Simulation summary

r2SCAN meta-GGA run on RbCuO [No. 139], Ra_Rb, 1 in 12 finished: calculated widest band gap in the vicinity of the Fermi level = 1.395 eV, calculated occupied-unoccupied gap = 0.000 eV
r2SCAN0 run on BaMgAg2V2O8 [No. 147], Sn_V, 1 in 6 finished: calculated widest band gap in the vicinity of the Fermi level = 2.807 eV, calculated occupied-unoccupied gap = 2.118 eV, total spin magnetic moment of the cell = 1 Bohr magnetons, highest spin moment of any atom = 0.457 Bohr magnetons
r2SCAN meta-GGA run on CsRbMgSn [No. 38] finished: calculated widest band gap in the vicinity of the Fermi level = 0.401 eV, calculated occupied-unoccupied gap = 0.401 eV
HSE06 hybrid DFT run on Ruddlesden-Popper Sr2TiO4, Co_Ti, 1 in 5 (remark: doubtful) finished: calculated widest band gap in the vicinity of the Fermi level = 2.317 eV [experiment: undoped Sr2TiO4 (K2MgF4-type layered perovskite, I4/mmm): band gap 3.46 eV (powder, diffuse reflectance spectroscopy)]
HSE06 hybrid DFT run on NiAs-type MgTe [P63/mmc], Fe substituting for Mg, 1 in 36 (remark: doubtful: the step to a band edge, which was taken from another method's bands, may not hold here) finished: calculated widest band gap in the vicinity of the Fermi level = 1.216 eV, calculated occupied-unoccupied gap = 1.216 eV [experiment: undoped MgTe (F-43m): band gap 3.67 eV (2 K)]
HSE06 hybrid DFT run on LaHfNO2 [No. 24], S_N, 1 in 6 finished: calculated widest band gap in the vicinity of the Fermi level = 3.287 eV, calculated occupied-unoccupied gap = 0.000 eV [experiment: undoped LaHfNO2 (Pnma): band gap 3.35 eV]
r2SCAN+D3(BJ) run on RbSnCl3 [No. 148], Tl_Sn, 25% Tl finished: calculated widest band gap in the vicinity of the Fermi level = 2.203 eV, calculated occupied-unoccupied gap = 0.381 eV
HSE06 hybrid DFT run on MgZn5Te6 [P3m1], As substituting for Te (site 5 of 6), 1 in 18 (remark: doubtful) finished: calculated widest band gap in the vicinity of the Fermi level = 2.095 eV
HSE06 hybrid DFT run on YAP (YAlO3) finished: calculated widest band gap in the vicinity of the Fermi level = 7.361 eV, calculated occupied-unoccupied gap = 7.361 eV
rev-vdW-DF2 run on demicheleite-(Cl) (BiSCl) [Pnma], Mg substituting for Bi, 1 in 8 finished: calculated widest band gap in the vicinity of the Fermi level = 1.537 eV, calculated occupied-unoccupied gap = 0.000 eV [experiment: undoped BiSCl (Pnma): band gap 1.89 eV (experimental value quoted from Springer Materials)]
B3PW91 run on A-site-ordered spinel CuInCr4S8, P_S (next to 3 Cr and 1 In), 1 in 16 finished: calculated widest band gap in the vicinity of the Fermi level = 0.569 eV, calculated occupied-unoccupied gap = 0.000 eV, total spin magnetic moment of the cell = 23 Bohr magnetons, highest spin moment of any atom = 3.045 Bohr magnetons
HISS run on Ba3MgTaNbO9 [No. 156], neutral V_O (next to 1 Mg and 1 Ta), 30-atom cell finished: calculated widest band gap in the vicinity of the Fermi level = 3.689 eV, calculated occupied-unoccupied gap = 0.686 eV
DFT (PBEsol) run on ZnAl2O4 spinel [No. 227], Sc_Al, 1 in 16 finished: calculated widest band gap in the vicinity of the Fermi level = 3.903 eV, calculated occupied-unoccupied gap = 3.903 eV
HISS run on AsS [No. 19], O_S (site 1 of 2), 1 in 16 finished: calculated widest band gap in the vicinity of the Fermi level = 2.716 eV, calculated occupied-unoccupied gap = 2.716 eV [experiment: undoped AsS (P21/c): band gap 2.4 eV (single crystal, photoconductivity threshold)]
r2SCAN+D3(BJ) run on Rb2PdN2O4Cl2 [No. 64] finished: calculated widest band gap in the vicinity of the Fermi level = 1.911 eV, calculated occupied-unoccupied gap = 1.911 eV
CAM-B3LYP run on Cd3ZnS2Te2 [No. 25], neutral Te_Cd (next to 4 S), 32-atom cell finished: calculated widest band gap in the vicinity of the Fermi level = 3.474 eV, calculated occupied-unoccupied gap = 3.474 eV, total spin magnetic moment of the cell = 2 Bohr magnetons, highest spin moment of any atom = 0.782 Bohr magnetons